Relaxed structures from a DFT study of interstitial Pd in ZnTe (F-43m)

They can include metastable forms and reference structures, such as a clean host or a free molecule. Learned potentials proposed many of the starting structures, and made any amorphous part.

A periodic cell (PdTe64Zn64), relaxed in r2SCAN+rVV10:
129
Lattice="-12.1628 0 12.1628 0 12.1628 12.1628 -12.1628 12.1628 0" pbc="T T T"
Zn -3.043 0.006 3.04
Zn -9.121 6.084 3.036
Zn -3.049 6.08 3.039
Zn -12.161 9.126 3.038
Zn -0.017 3.056 3.053
Te -4.564 4.555 4.554
Te -7.603 7.602 4.556
Te -10.645 10.647 4.558
Te -13.697 13.688 4.569
Zn -6.086 0.017 6.092
Zn -3.059 3.045 6.095
Zn -6.085 6.077 6.06
Zn -15.207 9.129 6.081
Zn -9.12 9.131 6.07
Zn -12.168 12.172 6.08
Zn -12.161 18.244 6.085
Te -7.617 4.576 7.575
Te -10.667 7.628 7.586
Te -4.532 7.579 7.565
Te -7.594 10.648 7.583
Te -13.701 10.66 7.601
Te -16.755 13.709 7.62
Te -10.632 13.679 7.596
Te -13.676 16.718 7.599
Zn -6.003 9.152 9.037
Zn -9.161 6.124 9.076
Zn -12.184 9.143 9.126
Zn -15.226 12.187 9.12
Zn -9.115 12.161 9.117
Zn -12.154 15.202 9.116
Zn -15.187 18.24 9.116
Zn -6.131 3.085 9.154
Te -10.781 4.535 10.599
Te -13.697 7.61 10.639
Te -7.574 7.735 10.598
Te -16.726 10.637 10.635
Te -4.548 10.645 10.63
Te -10.651 10.652 10.64
Te -19.777 13.66 10.649
Te -13.679 13.685 10.635
Te -7.598 13.682 10.637
Te -16.704 16.731 10.641
Te -10.64 16.722 10.639
Te -13.682 19.764 10.639
Pd -8.229 5.179 11.266
Zn -18.241 6.083 12.157
Zn -12.193 6.09 12.162
Zn -21.283 9.124 12.16
Zn -15.211 9.126 12.156
Zn -3.034 9.132 12.155
Zn -9.129 9.152 12.164
Zn -18.246 12.15 12.15
Zn -12.164 12.174 12.157
Zn -6.079 12.16 12.151
Zn -21.319 15.164 12.192
Zn -15.192 15.205 12.153
Zn -9.12 15.204 12.158
Zn -12.16 18.247 12.158
Zn -18.2 18.284 12.175
Te -13.696 4.562 13.686
Te -16.725 7.602 13.681
Te -10.62 7.576 13.657
Te -19.764 10.641 13.68
Te -13.662 10.62 13.666
Te -7.605 10.653 13.687
Te -16.694 13.647 13.662
Te -22.826 13.677 13.7
Te -10.643 13.685 13.682
Te -4.559 13.679 13.671
Te -13.682 16.723 13.678
Te -7.6 16.723 13.679
Te -16.714 19.786 13.695
Te -10.641 19.764 13.68
Te -13.681 22.808 13.682
Te -19.725 16.695 13.812
Zn -18.246 9.123 15.198
Zn -12.137 9.095 15.172
Zn -6.091 9.139 15.212
Zn -15.177 12.137 15.19
Zn -21.281 12.164 15.201
Zn -9.121 12.172 15.204
Zn -18.168 15.13 15.223
Zn -12.164 15.207 15.199
Zn -6.078 15.203 15.194
Zn -21.286 18.25 15.226
Zn -15.202 18.245 15.2
Te -13.662 7.586 16.7
Te -16.713 10.632 16.713
Te -10.634 10.62 16.7
Te -19.757 13.672 16.723
Te -13.678 13.669 16.713
Te -7.599 13.687 16.717
Te -22.811 16.724 16.731
Te -16.713 16.716 16.723
Te -10.643 16.724 16.72
Te -19.766 19.772 16.733
Te -13.685 19.767 16.72
Te -16.727 22.814 16.73
Zn -15.177 9.113 18.213
Zn -9.12 9.128 18.246
Zn -12.154 12.14 18.215
Zn -18.231 12.161 18.231
Zn -21.277 15.205 18.237
Zn -15.197 15.197 18.23
Zn -9.12 15.207 18.228
Zn -18.239 18.241 18.235
Zn -12.169 18.245 18.235
Te -13.679 10.634 19.748
Te -10.627 13.652 19.732
Te -13.69 16.716 19.747
Te -16.718 13.68 19.754
Te -19.76 16.722 19.76
Te -22.804 19.766 19.764
Te -16.72 19.756 19.759
Te -19.761 22.8 19.765
Zn -12.193 15.132 21.204
Zn -12.163 9.124 21.281
Zn -15.198 12.158 21.268
Zn -18.24 15.203 21.277
Zn -21.283 18.244 21.28
Zn -15.199 18.242 21.279
Zn -18.24 21.282 21.279
Zn -21.28 24.316 21.282
Te -13.689 13.671 22.794
Te -16.721 16.721 22.8
Te -19.763 19.763 22.801
Te -22.805 22.803 22.802
Zn -12.165 12.165 24.317
Zn -15.2 15.203 24.317

A periodic cell (PdTe64Zn64), relaxed in r2SCAN+rVV10:
129
Lattice="-12.1628 0 12.1628 0 12.1628 12.1628 -12.1628 12.1628 0" pbc="T T T"
Zn -3.039 3.039 0.002
Zn -6.083 6.08 0.001
Zn -9.125 9.123 0.002
Zn -6.084 9.122 3.043
Te -13.714 13.661 4.442
Te -4.57 4.581 4.543
Te -10.624 10.636 4.546
Te -7.604 7.6 4.561
Zn -9.124 3.041 6.083
Zn -3.091 3.078 6.053
Zn -6.087 6.087 6.086
Zn -9.122 9.119 6.086
Zn -3.039 9.123 6.083
Zn -12.132 12.116 6.055
Zn -6.082 12.164 6.085
Pd -13.108 14.256 7.029
Te -7.603 4.56 7.602
Te -10.641 7.596 7.603
Te -4.566 7.606 7.603
Te -13.675 10.615 7.599
Te -7.596 10.633 7.603
Te -16.75 13.69 7.595
Te -10.52 13.663 7.638
Te -13.708 16.849 7.623
Zn -12.161 3.041 9.122
Zn -6.099 3.034 9.127
Zn -9.121 6.079 9.123
Zn -18.235 9.131 9.135
Zn -12.17 9.103 9.126
Zn -6.079 9.122 9.122
Zn -0.003 9.123 9.12
Zn -15.155 12.214 9.075
Zn -3.043 12.161 9.124
Zn -6.084 15.202 9.12
Zn -3.109 6.105 9.19
Zn -9.097 12.091 9.19
Zn -12.137 15.247 9.174
Te -10.641 4.559 10.642
Te -13.689 7.594 10.647
Te -7.601 7.6 10.644
Te -4.561 10.643 10.644
Te -16.697 10.664 10.62
Te -19.767 13.674 10.648
Te -7.598 13.681 10.648
Te -13.684 19.769 10.649
Te -10.661 10.615 10.67
Te -13.674 13.691 10.671
Te -16.749 16.705 10.671
Te -10.624 16.746 10.655
Zn -9.12 3.039 12.159
Zn -12.164 6.084 12.159
Zn -6.099 6.085 12.18
Zn -15.215 9.129 12.154
Zn -9.12 9.108 12.178
Zn -3.041 9.122 12.16
Zn -18.233 12.147 12.151
Zn -12.169 12.159 12.183
Zn -6.083 12.165 12.164
Zn -0.004 12.164 12.163
Zn -15.208 15.196 12.181
Zn -9.121 15.2 12.163
Zn -12.169 18.251 12.17
Te -13.681 4.565 13.676
Te -16.726 7.6 13.684
Te -10.641 7.592 13.692
Te -19.764 10.639 13.685
Te -13.689 10.637 13.689
Te -7.6 10.641 13.684
Te -22.799 13.682 13.674
Te -16.728 13.675 13.687
Te -10.641 13.683 13.687
Te -4.566 13.68 13.68
Te -19.773 16.722 13.694
Te -13.683 16.724 13.687
Te -7.603 16.722 13.684
Te -16.724 19.764 13.685
Te -10.641 19.764 13.686
Te -13.682 22.795 13.679
Zn -12.157 3.043 15.182
Zn -15.191 6.093 15.192
Zn -12.161 9.125 15.2
Zn -6.096 9.109 15.202
Zn -3.108 12.091 15.179
Zn -21.273 12.179 15.192
Zn -15.206 12.163 15.208
Zn -9.122 12.162 15.203
Zn -18.241 15.202 15.201
Zn -12.165 15.204 15.205
Zn -6.083 15.2 15.201
Zn -21.305 18.224 15.224
Zn -15.205 18.243 15.203
Zn -9.124 18.242 15.205
Zn -12.166 21.282 15.204
Te -13.681 7.611 16.719
Te -16.725 10.64 16.729
Te -10.641 10.644 16.723
Te -19.755 13.683 16.721
Te -13.683 13.682 16.726
Te -7.604 13.683 16.724
Te -22.821 16.702 16.742
Te -16.722 16.722 16.724
Te -10.643 16.721 16.726
Te -19.772 19.755 16.724
Te -13.682 19.76 16.724
Te -16.748 22.778 16.745
Zn -12.153 6.107 18.234
Zn -9.12 9.125 18.241
Zn -12.163 12.162 18.244
Zn -21.264 15.207 18.239
Zn -15.204 15.204 18.242
Zn -18.241 18.246 18.246
Zn -12.164 18.242 18.244
Zn -6.102 12.159 18.25
Zn -15.205 21.267 18.254
Te -13.683 10.643 19.766
Te -16.723 13.682 19.766
Te -10.643 13.681 19.765
Te -19.756 16.728 19.766
Te -13.683 16.721 19.765
Te -22.8 19.773 19.764
Te -16.728 19.758 19.772
Te -19.769 22.799 19.773
Zn -9.127 12.162 21.287
Zn -15.206 18.238 21.287
Zn -21.274 18.256 21.272
Te -13.683 13.682 22.805
Te -16.726 16.717 22.809
Te -19.766 19.764 22.809
Te -22.809 22.803 22.808

A periodic cell (PdTe27Zn27, charge +1, atomic moments summing to 0.7 μB), relaxed in r2SCAN+rVV10:
55
Lattice="9.1221 0 -9.1221 0 9.1221 -9.1221 9.1221 9.1221 0" pbc="T T T"
Te 10.765 10.662 -16.745
Te 13.673 13.691 -16.714
Te 16.689 16.605 -16.728
Pd 8.316 9.911 -15.986
Zn 15.195 12.162 -15.201
Te 10.588 7.636 -13.717
Te 13.684 10.645 -13.671
Te 10.637 13.668 -13.668
Te 16.698 13.669 -13.669
Te 13.662 16.697 -13.661
Te 7.566 10.668 -13.541
Zn 12.107 6.139 -12.198
Zn 15.2 9.131 -12.165
Zn 18.22 12.151 -12.171
Zn 6.077 6.075 -12.137
Zn 9.121 9.12 -12.111
Zn 12.163 12.16 -12.144
Te 10.593 4.598 -10.684
Te 13.634 7.624 -10.668
Te 7.576 7.601 -10.625
Te 4.536 10.646 -10.646
Te 10.634 10.648 -10.621
Te 16.712 10.635 -10.647
Te 7.587 13.689 -10.632
Te 13.679 13.666 -10.622
Te 10.638 16.693 -10.641
Zn 12.175 3.169 -9.205
Zn 15.115 6.084 -9.191
Zn 6.085 3.024 -9.099
Zn 3.042 6.074 -9.103
Zn 9.103 6.106 -9.113
Zn 6.068 9.144 -9.113
Zn 12.142 9.135 -9.103
Zn 9.103 12.164 -9.11
Te 7.579 4.58 -7.606
Te 4.557 7.6 -7.608
Te 10.625 7.601 -7.595
Te 7.588 10.639 -7.595
Te 13.656 10.64 -7.59
Te 10.63 13.671 -7.604
Zn 9.112 3.118 -6.087
Zn 6.069 6.105 -6.081
Zn 12.135 6.09 -6.082
Zn 3.071 9.118 -6.063
Zn 9.105 9.124 -6.077
Zn 12.129 12.155 -6.085
Zn 9.114 15.164 -6.062
Zn 6.006 0.027 -6.011
Te 4.497 4.599 -4.593
Te 7.588 7.598 -4.559
Te 10.622 10.632 -4.559
Zn 5.977 3.169 -3.012
Zn 9.099 6.085 -3.048
Zn 12.138 9.133 -3.038
Zn 0.04 0.017 -0.051

A periodic cell (PdTe27Zn27, charge +1, atomic moments summing to 0.7 μB), relaxed in r2SCAN+rVV10:
55
Lattice="9.1221 0 -9.1221 0 9.1221 -9.1221 9.1221 9.1221 0" pbc="T T T"
Te 16.751 16.677 -16.751
Te 10.659 10.598 -16.749
Te 13.674 13.678 -16.748
Zn 12.165 9.126 -15.181
Zn 15.169 12.213 -15.168
Te 10.642 7.59 -13.675
Te 7.608 10.63 -13.683
Te 13.667 10.641 -13.668
Te 10.522 13.665 -13.706
Te 16.749 13.676 -13.673
Te 13.7 16.825 -13.693
Pd 13.017 14.297 -13.012
Zn 6.149 6.128 -12.173
Zn 12.16 6.081 -12.157
Zn 9.119 9.115 -12.167
Zn 15.182 9.129 -12.163
Zn 12.11 12.108 -12.105
Te 16.751 10.597 -10.659
Te 7.6 13.674 -10.652
Te 10.666 16.688 -10.667
Te 10.637 4.558 -10.637
Te 7.594 7.612 -10.613
Te 13.675 7.591 -10.642
Te 10.608 10.618 -10.607
Te 4.565 10.651 -10.64
Te 13.707 13.662 -10.518
Zn 9.155 18.208 -9.152
Zn 6.168 2.977 -9.107
Zn 3.044 6.115 -9.083
Zn 9.122 6.081 -9.119
Zn 12.171 9.116 -9.116
Zn 6.072 9.156 -9.1
Zn 9.101 12.19 -9.099
Te 7.599 4.554 -7.596
Te 4.568 7.614 -7.579
Te 10.615 7.611 -7.594
Te 13.685 10.628 -7.607
Te 7.577 10.667 -7.577
Te 10.652 13.672 -7.598
Zn 6.172 0.028 -6.167
Zn 9.112 2.979 -6.16
Zn 3.053 3.049 -6.078
Zn 0.022 6.077 -6.074
Zn 6.076 6.085 -6.073
Zn 12.18 6.135 -6.144
Zn 9.104 9.156 -6.07
Te 4.56 4.556 -4.559
Te 7.579 7.617 -4.569
Te 10.643 10.651 -4.565
Zn 3.029 0.045 -3.026
Zn 0.015 3.045 -3.035
Zn 6.08 3.05 -3.049
Zn 9.084 6.118 -3.045
Zn 3.036 3.046 -0.011
Zn 6.076 6.078 -0.019

A periodic cell (PdTe27Zn27), relaxed in r2SCAN+rVV10:
55
Lattice="9.1221 0 -9.1221 0 9.1221 -9.1221 9.1221 9.1221 0" pbc="T T T"
Te 10.634 10.63 -16.726
Te 13.543 13.722 -16.702
Te 16.716 16.72 -16.732
Zn 15.164 12.14 -15.171
Te 10.622 7.577 -13.703
Te 7.604 10.638 -13.694
Te 13.659 10.616 -13.682
Te 10.641 13.682 -13.678
Te 16.715 13.669 -13.684
Te 13.714 16.752 -13.647
Zn 9.111 3.053 -12.158
Zn 6.096 6.07 -12.155
Zn 9.109 9.107 -12.181
Zn 12.16 12.167 -12.16
Zn 3.088 9.171 -12.118
Te 7.623 13.722 -10.789
Te 13.663 7.596 -10.662
Te 10.636 10.616 -10.663
Te 10.633 4.556 -10.646
Te 7.604 7.587 -10.643
Te 16.721 10.636 -10.646
Te 4.601 10.67 -10.6
Te 13.682 13.675 -10.644
Te 10.682 16.756 -10.617
Zn 9.155 12.133 -9.153
Zn 9.11 0.007 -9.114
Zn 6.081 3.042 -9.123
Zn 12.131 3.041 -9.123
Zn 3.044 6.069 -9.111
Zn 9.122 6.082 -9.117
Zn 15.175 6.118 -9.149
Zn 6.082 9.089 -9.115
Zn 12.161 9.124 -9.12
Pd 6.925 12.986 -8.294
Te 7.601 4.556 -7.601
Te 4.552 7.582 -7.602
Te 10.644 7.597 -7.597
Te 7.634 10.492 -7.559
Te 13.681 10.636 -7.605
Te 10.643 13.667 -7.612
Zn 6.095 0.011 -6.092
Zn 9.125 3.046 -6.083
Zn 3.045 3.053 -6.09
Zn 6.085 6.085 -6.081
Zn 3.024 9.107 -6.091
Zn 9.098 15.18 -6.107
Zn 12.143 6.167 -5.996
Zn 9.202 9.099 -6
Te 4.559 4.557 -4.572
Te 7.607 7.595 -4.556
Te 10.674 10.658 -4.528
Zn 6.079 3.041 -3.068
Zn 3.026 6.075 -3.056
Zn 9.204 6.167 -3.057
Zn 6.082 9.123 -3.041

A periodic cell (PdTe27Zn27, charge +1, net moment 1 μB), relaxed in HSE06 with forces of up to 0.14 eV/Å left:
55
Lattice="9.1221 0 -9.1221 0 9.1221 -9.1221 9.1221 9.1221 0" pbc="T T T"
Te 10.662 10.671 -16.719
Te 13.723 13.648 -16.72
Te 16.721 16.83 -16.716
Zn 18.179 15.22 -15.243
Zn 12.193 15.252 -15.165
Te 10.609 7.578 -13.714
Te 13.646 10.573 -13.665
Te 7.606 10.673 -13.672
Te 10.658 13.68 -13.685
Te 16.704 13.671 -13.693
Te 13.705 16.746 -13.668
Zn 9.092 9.094 -12.193
Zn 12.171 12.164 -12.168
Zn 6.064 6.084 -12.149
Te 13.642 7.6 -10.69
Te 10.671 10.571 -10.694
Te 16.711 10.65 -10.656
Te 10.642 4.55 -10.645
Te 7.601 7.576 -10.645
Te 4.565 10.623 -10.641
Te 7.6 13.652 -10.646
Te 13.667 13.673 -10.642
Te 10.638 16.741 -10.63
Zn 9.18 12.037 -9.189
Zn 9.148 0.071 -9.137
Zn 6.075 3.049 -9.124
Zn 9.12 6.067 -9.12
Zn 15.202 6.251 -9.147
Zn 6.05 9.078 -9.139
Zn 12.17 9.109 -9.106
Zn 12.137 15.197 -9.139
Pd 7.353 13.457 -7.868
Te 7.593 4.552 -7.607
Te 4.536 7.562 -7.609
Te 10.657 7.567 -7.603
Te 7.603 10.544 -7.604
Te 13.656 10.66 -7.612
Te 10.575 13.661 -7.629
Zn 6.056 0.078 -6.056
Zn 9.121 3.062 -6.088
Zn 6.07 6.066 -6.092
Zn 3.013 9.093 -6.107
Zn 12.123 12.159 -6.083
Zn 9.151 9.081 -6.05
Zn 6.06 12.055 -5.993
Te 4.536 4.546 -4.583
Te 7.595 7.565 -4.56
Te 10.632 10.628 -4.556
Zn 3.004 6.065 -3.079
Zn 3.036 0.007 -3.037
Zn 0.006 3.039 -3.041
Zn 6.037 3.038 -3.046
Zn 9.156 6.123 -3.038
Zn 6.105 9.11 -3.038
Zn 3.059 3.039 -0.029

A periodic cell (PdTe27Zn27, charge +3, net moment 1 μB), relaxed in HSE06:
55
Lattice="9.1221 0 -9.1221 0 9.1221 -9.1221 9.1221 9.1221 0" pbc="T T T"
Te 13.679 13.664 -16.76
Te 10.674 10.653 -16.693
Te 16.714 16.674 -16.733
Zn 9.159 12.192 -15.169
Te 13.663 16.701 -13.821
Te 10.633 7.565 -13.692
Te 13.682 10.601 -13.708
Te 7.634 10.654 -13.651
Te 16.707 13.628 -13.718
Te 10.664 13.703 -13.658
Zn 6.178 6.072 -12.192
Zn 9.13 9.088 -12.175
Zn 15.168 9.101 -12.173
Zn 12.109 12.078 -12.216
Pd 12.842 15.848 -11.485
Te 10.635 4.541 -10.665
Te 13.659 7.577 -10.666
Te 16.709 10.615 -10.678
Te 13.669 13.516 -10.662
Te 10.506 16.705 -10.667
Te 7.603 7.583 -10.638
Te 4.558 10.642 -10.644
Te 10.616 10.6 -10.643
Te 7.566 13.662 -10.646
Zn 9.126 6.067 -9.152
Zn 15.17 6.09 -9.157
Zn 12.153 9.101 -9.157
Zn 9.087 12.149 -9.162
Zn 12.146 3.057 -9.147
Zn 6.065 9.117 -9.141
Zn 9.069 0.119 -9.005
Zn 6.192 2.997 -9.008
Zn 3.011 6.078 -9.027
Te 7.636 4.566 -7.567
Te 4.565 7.586 -7.602
Te 10.611 7.598 -7.641
Te 7.578 10.625 -7.625
Te 13.651 10.612 -7.616
Te 10.609 13.63 -7.621
Zn 12.106 6.054 -6.183
Zn 6.198 0.118 -6.133
Zn 3.045 3.044 -6.077
Zn 0.005 6.08 -6.079
Zn 6.052 6.067 -6.08
Zn 3.03 9.088 -6.074
Zn 9.085 9.109 -6.119
Zn 6.04 12.149 -6.117
Te 4.54 4.54 -4.571
Te 7.561 7.598 -4.595
Te 10.608 10.605 -4.599
Zn 6.057 3.057 -3.058
Zn 3.029 6.072 -3.055
Zn 9.018 6.055 -3.097
Zn 3.031 0.099 -3.049
Zn 0.008 3.043 -3.038

A periodic cell (PdTe27Zn27, charge +2, net moment 2 μB), relaxed in HSE06:
55
Lattice="9.1221 0 -9.1221 0 9.1221 -9.1221 9.1221 9.1221 0" pbc="T T T"
Te 10.739 10.658 -16.705
Te 13.669 13.682 -16.708
Te 16.71 16.598 -16.711
Pd 8.296 9.913 -16.002
Te 10.609 7.619 -13.697
Te 13.685 10.657 -13.67
Te 16.697 13.665 -13.67
Te 7.6 10.66 -13.562
Te 10.662 13.694 -13.641
Te 13.662 16.696 -13.646
Zn 12.118 6.104 -12.186
Zn 6.091 6.075 -12.134
Zn 9.152 9.104 -12.091
Zn 12.172 12.159 -12.133
Te 10.582 4.587 -10.674
Te 13.626 7.624 -10.678
Te 16.685 10.641 -10.655
Te 7.576 7.608 -10.629
Te 4.539 10.631 -10.645
Te 10.636 10.658 -10.619
Te 7.595 13.683 -10.634
Te 13.674 13.683 -10.63
Te 10.655 16.696 -10.64
Zn 15.086 6.074 -9.22
Zn 6.075 3.047 -9.107
Zn 3.046 6.075 -9.091
Zn 9.105 6.116 -9.114
Zn 6.077 9.144 -9.106
Zn 12.128 9.122 -9.111
Zn 9.1 12.16 -9.102
Te 7.579 4.583 -7.607
Te 4.554 7.608 -7.609
Te 10.619 7.605 -7.594
Te 7.587 10.641 -7.596
Te 13.652 10.64 -7.617
Te 10.633 13.665 -7.607
Zn 9.128 3.175 -6.064
Zn 6.07 6.115 -6.08
Zn 12.136 6.107 -6.096
Zn 9.101 9.131 -6.081
Zn 12.13 12.15 -6.077
Zn 6.081 12.159 -6.082
Zn 0.026 6.023 -6.032
Zn 3.09 9.104 -6.032
Zn 15.073 9.129 -6.04
Te 4.51 4.588 -4.602
Te 7.588 7.604 -4.564
Te 10.618 10.632 -4.564
Zn 6.07 9.121 -3.056
Zn 9.104 12.149 -3.051
Zn 5.956 3.164 -3.003
Zn 9.084 6.107 -3.045
Zn 12.131 9.149 -3.047
Zn 3.058 3.162 -0.107
Zn 9.136 9.131 -0.108

A periodic cell (PdTe27Zn27, charge +3, net moment 1 μB), relaxed in DD-RSH-CAM:
55
Lattice="9.1221 0 -9.1221 0 9.1221 -9.1221 9.1221 9.1221 0" pbc="T T T"
Te 13.679 13.665 -16.759
Te 10.677 10.655 -16.69
Te 16.714 16.67 -16.733
Zn 9.162 12.194 -15.165
Te 13.67 16.708 -13.817
Te 10.633 7.564 -13.693
Te 13.682 10.602 -13.709
Te 16.708 13.625 -13.722
Te 10.668 13.71 -13.654
Te 7.636 10.657 -13.648
Zn 6.177 6.067 -12.193
Zn 9.129 9.086 -12.173
Zn 15.168 9.102 -12.173
Zn 12.112 12.082 -12.213
Pd 12.827 15.836 -11.5
Te 10.634 4.541 -10.666
Te 13.659 7.577 -10.666
Te 16.71 10.613 -10.679
Te 13.676 13.521 -10.654
Te 10.509 16.711 -10.66
Te 7.597 7.582 -10.638
Te 4.557 10.638 -10.645
Te 10.616 10.601 -10.642
Te 7.567 13.663 -10.646
Zn 9.125 6.068 -9.153
Zn 15.169 6.089 -9.157
Zn 12.152 9.101 -9.157
Zn 9.086 12.148 -9.162
Zn 12.147 3.057 -9.148
Zn 6.067 9.119 -9.139
Zn 9.07 0.116 -9.004
Zn 6.193 2.997 -9.007
Zn 3.01 6.074 -9.03
Te 7.64 4.57 -7.564
Te 4.565 7.585 -7.607
Te 10.61 7.599 -7.641
Te 7.578 10.626 -7.625
Te 13.649 10.61 -7.615
Te 10.605 13.626 -7.62
Zn 12.108 6.057 -6.181
Zn 6.199 0.116 -6.132
Zn 3.043 3.043 -6.079
Zn 0.005 6.078 -6.079
Zn 6.051 6.068 -6.081
Zn 3.032 9.086 -6.075
Zn 9.084 9.109 -6.12
Zn 6.04 12.148 -6.118
Te 4.539 4.54 -4.571
Te 7.561 7.6 -4.595
Te 10.604 10.608 -4.603
Zn 3.025 0.099 -3.055
Zn 6.056 3.056 -3.056
Zn 3.029 6.072 -3.055
Zn 9.02 6.059 -3.095
Zn 0.006 3.042 -3.041

A periodic cell (PdTe27Zn27, charge +2), relaxed in DD-RSH-CAM:
55
Lattice="9.1221 0 -9.1221 0 9.1221 -9.1221 9.1221 9.1221 0" pbc="T T T"
Te 10.747 10.648 -16.76
Te 13.683 13.69 -16.702
Te 16.686 16.614 -16.724
Pd 8.354 9.868 -15.949
Zn 15.2 12.157 -15.198
Te 10.594 7.632 -13.709
Te 13.684 10.645 -13.669
Te 10.646 13.661 -13.663
Te 16.695 13.667 -13.669
Te 13.652 16.673 -13.653
Te 7.556 10.653 -13.554
Zn 12.113 6.134 -12.191
Zn 15.2 9.13 -12.168
Zn 6.085 6.076 -12.132
Zn 9.135 9.12 -12.1
Zn 12.168 12.159 -12.14
Te 10.583 4.592 -10.684
Te 13.631 7.628 -10.672
Te 10.644 16.666 -10.652
Te 7.573 7.606 -10.626
Te 4.539 10.628 -10.646
Te 16.707 10.635 -10.644
Te 10.641 10.651 -10.617
Te 7.596 13.69 -10.618
Te 13.675 13.672 -10.629
Zn 12.191 3.203 -9.216
Zn 15.105 6.09 -9.2
Zn 6.076 3.036 -9.112
Zn 3.048 6.073 -9.096
Zn 9.11 6.118 -9.117
Zn 6.08 9.148 -9.101
Zn 12.139 9.133 -9.102
Zn 9.105 12.158 -9.104
Te 7.573 4.58 -7.617
Te 4.558 7.603 -7.611
Te 10.623 7.602 -7.594
Te 7.591 10.642 -7.59
Te 13.659 10.643 -7.598
Te 10.625 13.674 -7.608
Zn 9.11 3.154 -6.095
Zn 6.068 6.114 -6.077
Zn 12.124 6.091 -6.093
Zn 3.077 9.119 -6.054
Zn 9.102 9.125 -6.078
Zn 12.121 12.154 -6.086
Zn 5.969 0.033 -5.999
Zn 9.124 15.16 -6.048
Te 4.496 4.594 -4.601
Te 7.587 7.598 -4.561
Te 10.619 10.629 -4.563
Zn 9.087 6.083 -3.062
Zn 9.1 12.148 -3.054
Zn 5.973 3.201 -3.003
Zn 12.128 9.137 -3.046
Zn 9.169 9.136 -0.083

A periodic cell (PdTe27Zn27), relaxed in DD-RSH-CAM:
55
Lattice="9.1221 0 -9.1221 0 9.1221 -9.1221 9.1221 9.1221 0" pbc="T T T"
Te 10.664 10.602 -16.758
Te 16.761 16.689 -16.761
Te 13.667 13.694 -16.721
Zn 9.127 6.073 -15.188
Zn 12.173 9.126 -15.187
Zn 15.176 12.195 -15.173
Te 10.643 7.598 -13.681
Te 7.602 10.632 -13.687
Te 13.667 10.645 -13.663
Te 10.517 13.645 -13.738
Te 16.719 13.696 -13.666
Te 13.721 16.844 -13.722
Pd 12.971 14.382 -12.966
Zn 9.123 3.056 -12.168
Zn 12.161 6.083 -12.159
Zn 9.127 9.127 -12.166
Zn 15.192 9.122 -12.171
Zn 6.117 6.132 -12.126
Zn 12.127 12.136 -12.114
Te 16.758 10.602 -10.665
Te 10.682 16.68 -10.679
Te 10.638 4.56 -10.639
Te 7.614 7.631 -10.614
Te 13.682 7.596 -10.643
Te 10.616 10.633 -10.614
Te 4.562 10.651 -10.637
Te 7.593 13.675 -10.639
Te 13.742 13.652 -10.51
Zn 9.169 18.2 -9.167
Zn 6.162 2.958 -9.097
Zn 12.169 3.055 -9.123
Zn 3.05 6.081 -9.09
Zn 9.119 6.081 -9.118
Zn 6.075 9.145 -9.103
Zn 12.168 9.124 -9.125
Zn 9.106 12.176 -9.101
Te 7.601 4.551 -7.601
Te 4.565 7.607 -7.586
Te 10.615 7.627 -7.614
Te 13.686 10.63 -7.603
Te 7.581 10.662 -7.579
Te 10.64 13.676 -7.589
Zn 6.165 0.016 -6.163
Zn 9.1 2.961 -6.16
Zn 3.049 3.042 -6.079
Zn 6.082 6.08 -6.077
Zn 12.129 6.127 -6.116
Zn 9.108 9.143 -6.073
Te 4.561 4.558 -4.559
Te 7.592 7.605 -4.563
Te 10.636 10.652 -4.562
Zn 3.044 0.031 -3.043
Zn 6.083 3.043 -3.045
Zn 9.1 6.078 -3.047
Zn 6.069 6.071 -0.004

A periodic cell (PdTe27Zn27, charge +4), relaxed in DD-RSH-CAM with forces of up to 0.10 eV/Å left:
55
Lattice="9.1221 0 -9.1221 0 9.1221 -9.1221 9.1221 9.1221 0" pbc="T T T"
Te 10.667 10.656 -16.697
Te 13.667 13.671 -16.738
Te 16.695 16.679 -16.725
Zn 9.121 6.103 -15.188
Zn 12.136 9.101 -15.193
Zn 15.151 12.16 -15.221
Te 13.64 16.704 -13.801
Te 10.624 7.583 -13.68
Te 13.668 10.608 -13.695
Te 16.704 13.645 -13.72
Te 10.621 13.674 -13.678
Te 7.602 10.654 -13.637
Zn 6.193 6.069 -12.161
Zn 12.141 6.09 -12.168
Zn 9.112 9.101 -12.172
Zn 15.154 9.105 -12.16
Zn 12.081 12.09 -12.218
Zn 9.122 3.06 -12.137
Pd 12.887 15.926 -11.417
Te 10.625 4.559 -10.651
Te 16.697 10.621 -10.671
Te 13.647 13.549 -10.675
Te 10.503 16.717 -10.682
Te 7.59 7.6 -10.61
Te 13.651 7.582 -10.65
Te 10.602 10.605 -10.631
Te 4.545 10.662 -10.635
Te 7.562 13.675 -10.636
Zn 9.084 12.166 -9.156
Zn 12.132 3.074 -9.136
Zn 9.119 6.077 -9.137
Zn 15.158 6.093 -9.144
Zn 12.143 9.107 -9.147
Zn 6.059 9.152 -9.134
Zn 9.064 0.098 -8.989
Zn 6.167 3.009 -8.997
Zn 3.017 6.095 -8.985
Te 7.616 4.577 -7.568
Te 4.578 7.61 -7.591
Te 10.604 7.604 -7.622
Te 7.58 10.647 -7.604
Te 13.632 10.616 -7.604
Te 10.592 13.651 -7.611
Zn 12.081 6.042 -6.157
Zn 6.176 0.098 -6.111
Zn 9.111 3.039 -6.071
Zn 3.046 3.067 -6.068
Zn 6.05 6.076 -6.07
Zn 9.077 9.118 -6.105
Te 4.533 4.561 -4.56
Te 7.555 7.608 -4.58
Te 10.589 10.637 -4.604
Zn 6.047 3.075 -3.05
Zn 9.019 6.046 -3.105
Zn 3.01 0.124 -3.041
